First-principles data

- Fe3Pd3Pt2Ni2 (Pm), +5.4% shear strain between [100] and [010]: EAM (force field) energy relative to the unstrained cell 9.003 meV/atom, shear stress 4.143 GPa
- Bi2Se3 (P31c), -1% biaxial strain in the (10-10) plane: DFT (PBEsol) (remark: doubtful: the gap is so narrow that the bands may be crossed or inverted) theoretical band gap 0.1 eV [experiment: unstrained Bi2Se3 (tetradymite type, R-3m): band gap = 0.28 eV]
- MgSc2Fe (P4/mmm, tetragonal), biaxially strained by +2% in the (001) plane: r2SCAN meta-GGA strain normal to the (001) plane -2.097 %
- magnesium metasilicate post-perovskite, -1.2% [100] uniaxial strain: DFT (PBEsol) mean electron mass 0.38 electron masses
- V4GaPb (P4/mmm, tetragonal): PET-MAD-S 1.6 (machine-learned potential) shear modulus (Hill average) 63.84 GPa, Young's modulus (Hill average) 165.9 GPa, elastic constant C11 197.3 GPa, elastic constant C12 131.7 GPa, elastic constant C13 98.95 GPa, elastic constant C33 192.2 GPa
- Sc3FeS6 (R-3, rhombohedral): r2SCAN meta-GGA theoretical band gap 0.5 eV
- matlockite-type BaFBr (P4/nmm, tetragonal): DFT (PBEsol) density 5.355 g/cm³, mean distance to the nearest neighbour 2.882 Å, lattice constant a 4.455 Å, lattice constant c 7.382 Å, mean distance from the Br site to its 9 nearest neighbours 3.390 Å [experiment: density = 4.96 g/cm³ (tetragonal), a = 4.508 Å]
- 4H-ZnS (P63mc), started as P63mc: DFT (PBEsol) theoretical band gap 2.1 eV [experiment: band gap = 3.85 eV (4H)]